Simulation summary

At the PET-OMat-S (machine-learned potential) level, Co3Ni7 [Amm2, #38] shows a bulk modulus of 189 GPa.
According to Stillinger-Weber (force field), Cd3HgSSe3 [Pm, #6] has a lowest q = 0 optical phonon frequency ν_opt (minus sign if imaginary) of 61.74 cm^-1.
According to HSE06, LiP3O8 [C2/m, #12] (remark: doubtful: it relaxed to a cell whose proportions differ from the given one's by over 8%) has a heat of formation of -2.20 eV atom⁻¹.
At the r²SCAN level, Pb4STe3 [R-3m, #166] shows a lattice parameter a of 4.521 Å, a lattice parameter c of 44.24 Å, a density ρ of 7.910 g/cm³ and a mean nearest-neighbour distance of 3.172 Å.
At the GGA-PBEsol level, CrPd2Zn6 [C2/m] shows a density ρ of 8.705 g/cm³, a mean nearest-neighbour distance of 2.635 Å, a lattice parameter a of 11.25 Å, a cell parameter along the b axis of 3.838 Å, a lattice parameter c of 6.118 Å and a conventional-cell β of 108.4 deg.
According to r²SCAN, Ni2CuSn4 [R-3m] has a density of states N(E) averaged over approximately E_F ± 0.2 eV of 0.320 states/eV per atom, a G_H of 47.23 GPa, a VRH Young's modulus of 122.5 GPa, a c11 of 156.1 GPa, a c12 of 75.51 GPa and a c13 of 67.93 GPa.
At the rVV10 level, C3H5N3O4 [Cc, #9] (at 3 GPa) (remark: without LO-TO splitting) shows a highest optical phonon frequency at Γ of 3275 cm^-1. In experiments on C3H5N3O4 (Cc) at ambient pressure, the highest zone-centre phonon is 3142 cm⁻¹ (infrared).
According to GGA-PBEsol, Sr5N2Se2 [C2/m] (-1.5% biaxial strain in the (001) plane) has a reciprocal of the direction-averaged inverse hole effective mass of 1.506 m0, an E_strained − E_unstrained of 3.694 meV atom⁻¹ and an average of the two in-plane principal stresses (tension taken as positive) of -1.515 GPa.